Calculated properties

With WC, we obtain for CaHI (P63/mmc, hexagonal) an E_form of -1.32 eV per atom.

Calculations on Cd2In3GaO8 (cadmium indium gallium oxide) (R-3m, rhombohedral) (+1.6% biaxial strain in the (0001) plane) with PBE yield a strain energy of 4.454 meV atom⁻¹ and a mean in-plane stress (negative in compression) of 3.714 GPa.

With MACE-MPA-0 (machine-learned potential), we obtain for AgCuAl2 intermetallic (P4/mmm, tetragonal) an E_form of -0.09 eV per atom.

Calculations on MgInAlO4 (Imma) (-0.75% biaxial strain in the (001) plane) with PBE+D3(BJ) yield a computed minimum direct energy gap of 2.734 eV.

Calculations on Sc6Se2Te7 (C2/m, monoclinic) with HSE06 yield a computed minimum direct energy gap of 2.058 eV.

With PBE, we obtain for TaPtSi (tantalum platinum silicide) (F-43m, cubic) (at 16 GPa) an average DOS within approximately ±0.2 eV of the Fermi level of 1.110 states/eV per atom and a mean Fermi velocity ⟨vF⟩ of 2.797 10⁵ m/s.

With GFN1-xTB (tight binding), we obtain for GaAlP2 (gallium aluminum phosphide) (P3m1, trigonal) (+1.5% uniaxial strain along [0001]) a strain energy of 2.000 meV atom⁻¹ and a σ_uniaxial (tensile > 0) of 1.934 GPa.

With PBEsol, we obtain for SnSi7 (tin silicide) (P3m1, trigonal) (-1% biaxial strain in the (0001) plane) a cell parameter a of 3.876 Å, a unit cell dimension c of 13.05 Å, a theoretical density of 3.082 g/cm^3, an average nearest-neighbor distance of 2.375 Å, a smallest first-neighbour distance of tin of 2.495 Å and a maximum first-shell Sn–neighbour separation r_max of 2.582 Å.

Calculations on TaNb2P3 (tantalum niobium phosphide) (Cm, monoclinic) with PET-OMat-S (machine-learned potential) yield a polycrystalline shear modulus in the Voigt-Reuss-Hill approximation of 110.3 GPa and a polycrystalline Young's modulus (Hill) of 277.6 GPa.

Calculations on a sheet of FeS (-0.75% uniaxial strain in its plane, at right angles to a shortest lattice vector) with LDA yield a work function φ of 5.05 eV.

Calculations on RbNaH2O2 (Pm, monoclinic) with SevenNet-0 (machine-learned potential) yield an E_form of -1.31 eV per atom.

With optB86b-vdW, we obtain for Ti4CoNi3Si4 (titanium cobalt nickel silicide) (Pm, monoclinic) (remark: doubtful: it includes the strain energy of another functional's geometry) an E_form of -0.84 eV per atom.

With r2SCAN, we obtain for InAlPSb (Pmm2) (-0.75% biaxial strain in the (010) plane) a cell parameter a of 4.181 Å, a cell length b of 4.307 Å, a unit cell dimension c of 5.995 Å, a theoretical density of 4.532 g/cm^3, an average nearest-neighbor distance of 2.521 Å and a smallest first-neighbour distance of indium of 2.589 Å.

Calculations on a sheet of Ga3TeS2 (+3% uniaxial strain in its plane, at right angles to a shortest lattice vector, other dimensions held) with HSE06@PBE yield a computed Eg of 2.14 eV.

Calculations on cubic perovskite KZnF3 with PBEsol+D3(BJ) yield an atomic volume of 13.0 Å³/atom. As measured, it has a volume of 13.29 Å³/atom (diffraction).

Calculations on HfTiN2 (hafnium titanium nitride) (Pmmn, orthorhombic) (+1.5% biaxial strain in the (001) plane, other dimensions held) with r2SCAN yield an average DOS within approximately ±0.2 eV of the Fermi level of 0.376 states/eV per atom.

With LDA (VWN), we obtain for rhombohedral KNbO3 a computed Eg of 2.11 eV.

With PBEsol, we obtain for LiSrGaP2 (lithium strontium gallium phosphide) (I-4m2, tetragonal) an atomic volume of 19.2 Å³/atom.

With MACE-MPA-0 (machine-learned potential), we obtain for NbNiAl2 intermetallic (I-4m2, tetragonal) (+3% biaxial strain in the (001) plane) a lowest ω_opt(Γ) (< 0 if imaginary) of 124.3 cm-1.

With r2SCAN, we obtain for Heusler Ni2MnSb (Fm-3m, cubic) a net magnetic moment μ of 1.08 μB/atom. In experiments on it, the saturation moment per atom is 0.8175 μB (low-temperature magnetization).

Calculations on a two-dimensional (2D) nanosheet of MoS2 (molybdenum sulfide) with LAK yield an ionization energy of 6.10 eV.

Calculations on Rb6ClBr5 (C2/m) (+0.5% biaxial strain in the (100) plane) with MACE-MPA-0 (machine-learned potential) yield a strain energy of 0.183 meV atom⁻¹ and a mean in-plane stress (negative in compression) of 0.162 GPa.

Calculations on La3InB (lanthanum indium boride) (Pm-3m, cubic) (on the lattice of La3InC) with PET-OMat-S (machine-learned potential) yield a K0 of 52 GPa.

Calculations on HfSiO4 (P2, monoclinic) with PBE (remark: doubtful: it includes the strain energy of another functional's geometry) yield an E_form of -2.93 eV per atom. Measurements on HfSiO4 (hafnon (zircon structure), I41/amd) find a formation enthalpy of -2050.6 kJ/mol (298 K, drop solution calorimetry).

With optB86b-vdW, we obtain for Co2ZrSnH6 (Amm2) (spins alternating (100) planes) a net magnetic moment μ of 0.03 μB/atom.

Calculations on W3MoS3Se5 (P3m1, trigonal) (-2% uniaxial strain along [11-20]) with HSE06@PBE yield a computed minimum direct energy gap of 2.042 eV.

Calculations on Sr2TiRuO6 (P4/mbm) (+1% biaxial strain in the (001) plane) with PBE yield an average DOS within approximately ±0.4 eV of the Fermi level of 0.267 states/eV per atom, a spin polarization near the Fermi level of -33.01 %, a highest spin moment of any atom of 1.298 Bohr magnetons, a strain energy of 2.081 meV atom⁻¹ and a mean in-plane stress (negative in compression) of 2.968 GPa.

With rev-vdW-DF2, we obtain for PbGeO2 (Cm, monoclinic) (at 4 GPa) a computed Eg of 1.25 eV.

Calculations on Mg3Al2N4 (magnesium aluminum nitride) (C2/c, monoclinic) (+1% biaxial strain in the (100) plane) with LDA yield a computed minimum direct energy gap of 2.686 eV.

With r2SCAN, we obtain for anatase TiO2 a computed Eg of 2.52 eV. When it is measured, the band gap is 3.25 eV (anatase).

Calculations on Co2PdNiP2 (P-62m) with SevenNet-l3i5 (machine-learned potential) yield an atomic volume of 11.9 Å³/atom.

Calculations on WS2 (tungsten sulfide) (P63/mmc, hexagonal) (-1% biaxial strain in the (0001) plane) with GFN1-xTB (tight binding) yield a lowest ω_opt(Γ) (< 0 if imaginary) of 23.28 cm-1.